First-principles data

When Sr7HgSc16Se32 in #12 is calculated with HSEsol, the average volume per atom is 26.2 Å³ per atom.
We ran r²SCAN+rVV10 on the (001) surface of RhBi3 in Pnma and found that its workfunction is 3.94 eV.
When H(i) in La2YPt2 in #148 is calculated with DFT (r2SCAN), the H–host binding energy for a single guest atom is 0.97 eV, the V(host + one H atom) − V(host) is -2.4 Å^3 and the net cell magnetic moment change ΔM for one added H atom is 0.00 Bohr magnetons.
We ran DFT (r2SCAN) on Gd2Zr2O7 in #227 (remark: with most of the surface rearranged) and found that its particle elongation (Gibbs–Wulff construction) is 1, its equilibrium morphology flatness is 1, its area-weighted mean surface energy from the Wulff construction is 1.23 J/m2, its formation energy of a 5 nm nanoparticle is -3.613 eV per atom and its sphericity (Wulff construction) is 0.93.
We ran DFT (r2SCAN) on TaGa2 in I4/mmm and found that its average volume per atom is 16.1 Å³ per atom.
When vacancy-ordered double perovskite Cs2TeCl6 is calculated with DFT (r2SCAN), the ε_elec from r2SCAN is 3.12.
As measured, GeO2 (P42/mnm) has a volume of 9.26 Å³/atom (diffraction). We ran DFT (r2SCAN) on GeO2 in #141 and found that its average volume per atom is 10.3 Å³ per atom.
We ran DFT (r2SCAN) on CaGaI3 in Pnma and found that its net magnetization is 0.00 μB per atom.